Computed values

We ran r²SCAN on HfZr₃Cu₂ (#99) and found that its length of lattice vector a is 3.202 angstrom, its lattice parameter c is 11.19 angstrom, its D_calc is 8.386 g cm⁻³ and its average distance from each atom to its closest neighbor is 2.838 angstrom.
When Sn₅S₂Te₃ (#8) is calculated with PBEsol, the length of lattice vector a is 7.452 angstrom, the unit cell dimension b is 4.301 angstrom, the lattice parameter c is 17.55 angstrom, the D_calc is 6.205 g cm⁻³, the average distance from each atom to its closest neighbor is 2.954 angstrom and the lattice parameter β (conventional cell) is 98.10 deg.
When MgCd₃Se₂Te₂ (#35) is calculated with r²SCAN, the length of lattice vector a is 8.934 angstrom, the unit cell dimension b is 8.939 angstrom, the lattice parameter c is 6.291 angstrom, the D_calc is 5.122 g cm⁻³ and the average distance from each atom to its closest neighbor is 2.678 angstrom.
We ran PBEsol on Ba₂Mg₂As₂O (#139) and found that its length of lattice vector a is 4.402 angstrom, its lattice parameter c is 16.67 angstrom, its D_calc is 5.027 g cm⁻³ and its average distance from each atom to its closest neighbor is 2.545 angstrom.
When InGa2AlP2As2 (Cm) is calculated with r²SCAN, the length of lattice vector a is 13.32 angstrom, the unit cell dimension b is 4.001 angstrom, the lattice parameter c is 6.960 angstrom, the D_calc is 4.482 g cm⁻³, the average distance from each atom to its closest neighbor is 2.415 angstrom and the lattice parameter β (conventional cell) is 100.0 deg.
When Pd₃Au (#139) (at 8 GPa) is calculated with r²SCAN, the length of lattice vector a is 3.914 angstrom, the lattice parameter c is 7.798 angstrom, the D_calc is 14.35 g cm⁻³, the average distance from each atom to its closest neighbor is 2.762 angstrom, the shortest Au nearest-neighbour distance is 2.762 angstrom and the longest center-to-vertex distance in the Au coordination polyhedron is 2.767 angstrom.
We ran PBEsol on LiYTe₂ (#156) and found that its length of lattice vector a is 4.334 angstrom, its lattice parameter c is 7.445 angstrom, its D_calc is 4.814 g cm⁻³ and its average distance from each atom to its closest neighbor is 2.803 angstrom.
We ran rVV10 on TiSnSSe₃ (#8) and found that its length of lattice vector a is 6.473 angstrom, its unit cell dimension b is 3.735 angstrom, its lattice parameter c is 12.05 angstrom, its D_calc is 4.965 g cm⁻³, its average distance from each atom to its closest neighbor is 2.605 angstrom and its average distance from Ti to its 6 nearest neighbors is 2.571 angstrom.
When K₃GeSe₃ (#12) (-1.2% biaxial strain in the (010) plane) is calculated with r²SCAN, the length of lattice vector a is 8.976 angstrom, the unit cell dimension b is 13.02 angstrom, the lattice parameter c is 8.372 angstrom, the D_calc is 3.244 g cm⁻³, the average distance from each atom to its closest neighbor is 2.758 angstrom and the shortest Se nearest-neighbour distance is 2.362 angstrom. When unstrained K3GeSe3 (phase not stated) is measured, the density is 3.23 g/cm³ (single crystal, directly measured).
We ran r²SCAN on wurtzite indium(III) arsenide (-1.5% biaxial strain in the (0001) plane) and found that its length of lattice vector a is 4.247 angstrom, its lattice parameter c is 7.140 angstrom, its D_calc is 5.651 g cm⁻³, its average distance from each atom to its closest neighbor is 2.620 angstrom, its shortest In nearest-neighbour distance is 2.620 angstrom and its longest center-to-vertex distance in the In coordination polyhedron is 2.646 angstrom. Measurements on unstrained InAs (F-43m) find a density of 5.68 g/cm³ (300 K). Measurements on unstrained InAs (wurtzite, P63mc) find a = 4.274 Å.
We ran rVV10 on orthorhombic mercury(II) oxide (remark: doubtful) and found that its length of lattice vector a is 6.767 angstrom, its average distance from each atom to its closest neighbor is 2.077 angstrom and its average distance from Hg to its 2 nearest neighbors is 2.080 angstrom. As measured, it has a = 6.613, b = 5.521, c = 3.522 Å (diffraction, on the paper's own axes).
We ran r²SCAN on magnesium telluride (#225) and found that its length of lattice vector a is 5.944 angstrom, its D_calc is 4.804 g cm⁻³, its average distance from each atom to its closest neighbor is 2.972 angstrom, its shortest Mg nearest-neighbour distance is 2.972 angstrom and its longest center-to-vertex distance in the Mg coordination polyhedron is 2.972 angstrom. In the lab, MgTe (phase not stated) shows a density of 3.86 g/cm³ (hexagonal).
When LaY₂NC₂ (#164) (+2% biaxial strain in the (0001) plane) is calculated with r²SCAN, the length of lattice vector a is 3.681 angstrom, the lattice parameter c is 8.982 angstrom, the D_calc is 5.589 g cm⁻³, the average distance from each atom to its closest neighbor is 2.574 angstrom, the shortest Y nearest-neighbour distance is 2.525 angstrom and the longest center-to-vertex distance in the Y coordination polyhedron is 2.591 angstrom.
When Ti4Bi2Sb5As (Amm2) (+2.4% biaxial strain in the (010) plane) is calculated with r²SCAN, the length of lattice vector a is 5.981 angstrom, the unit cell dimension b is 9.344 angstrom, the lattice parameter c is 9.652 angstrom, the D_calc is 7.961 g cm⁻³, the average distance from each atom to its closest neighbor is 2.873 angstrom and the shortest Bi nearest-neighbour distance is 2.880 angstrom.
We ran r²SCAN on Na₂LaBiTeS₃ (#6) (-0.5% uniaxial strain along [001]) and found that its length of lattice vector a is 7.356 angstrom, its unit cell dimension b is 4.242 angstrom, its lattice parameter c is 7.372 angstrom, its D_calc is 4.762 g cm⁻³, its average distance from each atom to its closest neighbor is 2.876 angstrom and its shortest Bi nearest-neighbour distance is 2.817 angstrom.
When ZrOsGe (#189) is calculated with r²SCAN, the length of lattice vector a is 6.731 angstrom, the lattice parameter c is 3.811 angstrom, the D_calc is 11.80 g cm⁻³ and the average distance from each atom to its closest neighbor is 2.621 angstrom.
We ran r²SCAN on Ca₄PbTe₅ (#139) and found that its length of lattice vector a is 4.538 angstrom, its lattice parameter c is 32.11 angstrom, its D_calc is 5.050 g cm⁻³, its average distance from each atom to its closest neighbor is 3.192 angstrom, its shortest Te nearest-neighbour distance is 3.181 angstrom and its longest center-to-vertex distance in the Te coordination polyhedron is 3.257 angstrom.
When LaGaAl (#194) is calculated with PBEsol, the length of lattice vector a is 4.338 angstrom, the lattice parameter c is 8.758 angstrom, the D_calc is 5.481 g cm⁻³ and the average distance from each atom to its closest neighbor is 2.779 angstrom.
When Cu₅In (#12) (-1.5% biaxial strain in the (001) plane) is calculated with r²SCAN, the length of lattice vector a is 4.488 angstrom, the unit cell dimension b is 7.907 angstrom, the lattice parameter c is 4.553 angstrom, the D_calc is 9.333 g cm⁻³, the average distance from each atom to its closest neighbor is 2.562 angstrom and the shortest Cu nearest-neighbour distance is 2.521 angstrom.
When Mg₃HfTi₂N₆ (#12) is calculated with r²SCAN, the length of lattice vector a is 5.317 angstrom, the unit cell dimension b is 9.214 angstrom, the lattice parameter c is 5.332 angstrom, the D_calc is 5.811 g cm⁻³, the average distance from each atom to its closest neighbor is 2.125 angstrom and the lattice parameter β (conventional cell) is 109.4 deg.
We ran r²SCAN on Ga2SeSTe (Cc) and found that its length of lattice vector a is 10.26 angstrom, its unit cell dimension b is 10.21 angstrom, its lattice parameter c is 7.218 angstrom, its D_calc is 4.553 g cm⁻³, its average distance from each atom to its closest neighbor is 2.388 angstrom and its lattice parameter β (conventional cell) is 133.2 deg.
We ran PBEsol on BaSe₂S (#9) and found that its length of lattice vector a is 10.86 angstrom, its unit cell dimension b is 5.945 angstrom, its lattice parameter c is 7.898 angstrom, its D_calc is 4.430 g cm⁻³, its average distance from each atom to its closest neighbor is 2.519 angstrom and its lattice parameter β (conventional cell) is 105.8 deg.
When Rb₄Li₂BiSb (#38) is calculated with HSE06, the length of lattice vector a is 6.570 angstrom, the unit cell dimension b is 11.17 angstrom, the lattice parameter c is 8.853 angstrom, the D_calc is 3.508 g cm⁻³, the average distance from each atom to its closest neighbor is 3.228 angstrom and the shortest Sb nearest-neighbour distance is 2.683 angstrom.
We ran r²SCAN+rVV10 on MoTlOCl₄ (#5) (+0.75% biaxial strain in the (100) plane) and found that its length of lattice vector a is 11.74 angstrom, its unit cell dimension b is 4.072 angstrom, its lattice parameter c is 7.387 angstrom, its D_calc is 4.587 g cm⁻³, its average distance from each atom to its closest neighbor is 2.288 angstrom and its shortest O nearest-neighbour distance is 1.686 angstrom.
We ran PBEsol on niobium diselenide (#136) (at 2.5 GPa) and found that its length of lattice vector a is 6.279 angstrom, its lattice parameter c is 3.372 angstrom, its D_calc is 6.267 g cm⁻³, its average distance from each atom to its closest neighbor is 2.516 angstrom and its average Se-site bond length (3 nearest neighbors) is 2.535 angstrom. When NbSe2 (P63/mmc) at ambient pressure is measured, the density is 6.3 g/cm³.
When L21 TiCu₂Al is calculated with r²SCAN, the length of lattice vector a is 5.980 angstrom, the D_calc is 6.271 g cm⁻³, the average distance from each atom to its closest neighbor is 2.590 angstrom, the shortest Ti nearest-neighbour distance is 2.590 angstrom and the longest center-to-vertex distance in the Ti coordination polyhedron is 2.590 angstrom. When TiCu2Al (Fm-3m) is measured, a = 6.024 Å.
When wurtzite GaN (P63mc) (+3% biaxial strain in the (11-20) plane) is calculated with r²SCAN, the length of lattice vector a is 3.243 angstrom, the lattice parameter c is 5.339 angstrom, the D_calc is 5.856 g cm⁻³, the average distance from each atom to its closest neighbor is 1.963 angstrom, the shortest Ga nearest-neighbour distance is 1.963 angstrom and the longest center-to-vertex distance in the Ga coordination polyhedron is 1.997 angstrom. In the lab, GaN (wurtzite, P63mc) shows a = 3.189, c = 5.186 Å (single crystal, 5e+19 carriers per cm³, 298 K, high-pressure grown platelets). In the lab, unstrained GaN (P63mc) shows a density of 6.1 g/cm³ (298 K).
When ScTa₂Ga₄ (#139) is calculated with r²SCAN, the length of lattice vector a is 6.599 angstrom, the lattice parameter c is 5.497 angstrom, the D_calc is 9.513 g cm⁻³ and the average distance from each atom to its closest neighbor is 2.684 angstrom.
When Hf2PdSi2 (Immm) is calculated with r²SCAN, the length of lattice vector a is 3.790 angstrom, the unit cell dimension b is 5.374 angstrom, the lattice parameter c is 8.091 angstrom, the D_calc is 10.47 g cm⁻³, the average distance from each atom to its closest neighbor is 2.534 angstrom and the average distance from Hf to its 15 nearest neighbors is 3.064 angstrom.
When V₄WCr (#123) is calculated with PBEsol, the length of lattice vector a is 2.971 angstrom, the lattice parameter c is 8.876 angstrom, the D_calc is 9.320 g cm⁻³, the average distance from each atom to its closest neighbor is 2.556 angstrom and the average distance from V to its 14 nearest neighbors is 2.741 angstrom.
When strontium orthogermanate (#139) (+1% biaxial strain in the (001) plane) is calculated with r²SCAN, the length of lattice vector a is 3.879 angstrom, the lattice parameter c is 12.30 angstrom, the D_calc is 5.599 g cm⁻³, the average distance from each atom to its closest neighbor is 2.075 angstrom, the shortest Ge nearest-neighbour distance is 1.890 angstrom and the longest center-to-vertex distance in the Ge coordination polyhedron is 1.939 angstrom.
We ran r²SCAN on Rb₂PbZnF₆ (#225) (at 5 GPa) and found that its length of lattice vector a is 8.663 angstrom, its D_calc is 5.696 g cm⁻³, its average distance from each atom to its closest neighbor is 2.238 angstrom, its shortest Rb nearest-neighbour distance is 3.068 angstrom, its longest center-to-vertex distance in the Rb coordination polyhedron is 3.068 angstrom and its ΔV/V0 is -6.644 %.